Within MACE-MPA-0 (machine-learned potential), monoclinic ordered Hf$_{0.25}$Zr$_{0.5}$Ti$_{0.25}$Si [Pm] (under biaxial strain of +0.8% in the (100) plane) is found to have a volume of 17.0 Å³/atom.
Within PBEsol, cubic MgGdFe4 [F-43m] (remark: not the ground state) is found to have a volume of 14.3 Å³/atom.
Within PBE+D3, trigonal ordered In$_{0.75}$Ga$_{0.25}$Te$_{0.25}$Se$_{0.75}$ [P3m1] is found to have a volume of 30.2 Å³/atom.
Within PBEsol, MgSnAs2 [R3m] (+1.5% uniaxial strain along [11-20]) is found to have a volume of 27.7 Å³/atom.
Within PBE, orthorhombic V$_2$O$_5$ [Cmmm] is found to have a volume of 11.7 Å³/atom. Experiment gives V2O5 (Pmmn) a volume of 12.80 Å³/atom (292 K, diffraction).
Within AM05, tetragonal KSnI$_2$Br [P4/mmm] is found to have a volume of 44.3 Å³/atom.
Cu2MnSn [Ama2] (+0.5% uniaxial strain along [100]) was studied in PBEsol (remark: not the ground state), where its volume equals 14.0 Å³/atom. Experimentally, unstrained Cu2MnSn (Fm-3m) has a volume of 14.72 Å³/atom (diffraction).
defect chalcopyrite CdGa$_2$Se$_4$ (under biaxial strain of +4.5% in the (001) plane) was studied in r2SCAN, where its volume equals 26.9 Å³/atom. As measured, unstrained CdGa2Se4 (I-4) has a volume of 25.28 Å³/atom (diffraction).
tetragonal ordered Hf$_{0.5}$Zr$_{0.5}$O$_2$ [P-4m2] was studied in revTPSS, where its volume equals 11.2 Å³/atom.
trigonal LiPdGaF$_6$ [P-31c] was studied in PBEsol, where its volume equals 11.3 Å³/atom.
Within PBE+D3(BJ), orthorhombic LiBiSCl$_2$ [Cmcm] is found to have a volume of 21.3 Å³/atom.
Within SevenNet-l3i5 (machine-learned potential), monoclinic ordered Zr$_{0.4}$Ti$_{0.6}$N [C2/m] (uniaxial [001] strain of -1.2%) is found to have a volume of 10.7 Å³/atom.
Within PBE, tetragonal SiO$_2$ [I4$_1$/amd] is found to have a volume of 8.8 Å³/atom. Experimentally, SiO2 (P3221) has a volume of 12.55 Å³/atom (diffraction).
Within SevenNet-l3i5 (machine-learned potential), trigonal Si$_5$C$_3$Ge$_2$ [P3m1] is found to have a volume of 13.8 Å³/atom.
monoclinic ordered TiSi$_{0.5}$Ge$_{0.5}$ [P2/m] (uniaxial [100] strain of -3.6%) was studied in PBEsol, where its volume equals 14.6 Å³/atom.
Within PET-OMAD-S (machine-learned potential), 2H-AlP (uniaxial [1-100] strain of +2%) is found to have a volume of 20.7 Å³/atom.